Calculated properties

Calculations on rhombohedral K2ScTlBr6 in No. 146 with PBEsol yield an average volume per atom of 35.2 Å³/atom.
With HSE06+D3, we obtain for triclinic C4H16B5NO11 in No. 1 an average volume per atom of 9.2 Å³/atom. When it is measured, the volume is 9.50 Å³/atom (120 K, diffraction).
With PBEsol, we obtain for monoclinic Ga3AlN3As in No. 6 an average volume per atom of 13.5 Å³/atom.
With PBEsol, we obtain for monoclinic Ag2Al in No. 15 an average volume per atom of 16.1 Å³/atom.
Calculations on trigonal Ca2PbCl6 in No. 162 with rev-vdW-DF2 yield an average volume per atom of 28.7 Å³/atom.
With PBEsol, we obtain for hexagonal ordered Sn1.5Ge0.5N in No. 194 an average volume per atom of 16.8 Å³/atom.
Calculations on B3 magnesium telluride (-0.5% biaxial strain parallel to (110)) with PET-MAD-S 1.6 (machine-learned potential) yield an average volume per atom of 33.5 Å³/atom. Measurements on unstrained MgTe (P63mc) find a volume of 32.42 Å³/atom (diffraction).
Calculations on tetragonal Ir3Al in No. 140 (10 GPa) with r²SCAN yield an average volume per atom of 13.7 Å³/atom.
Calculations on hexagonal ScCo2C in No. 180 (10 GPa) with PET-MAD-S 1.6 (machine-learned potential) yield an average volume per atom of 10.7 Å³/atom.
Calculations on cubic Ni2GeSe4 in No. 227 with LDA yield an average volume per atom of 18.8 Å³/atom.
Calculations on trigonal Fe3Co3Pd4 in No. 156 with PBEsol yield an average volume per atom of 12.6 Å³/atom.
Calculations on tetragonal PdCu2Al in No. 123 with EAM (force field) (remark: doubtful: it relaxed to a cell whose proportions differ from the given one's by over 8%) yield an average volume per atom of 14.0 Å³/atom.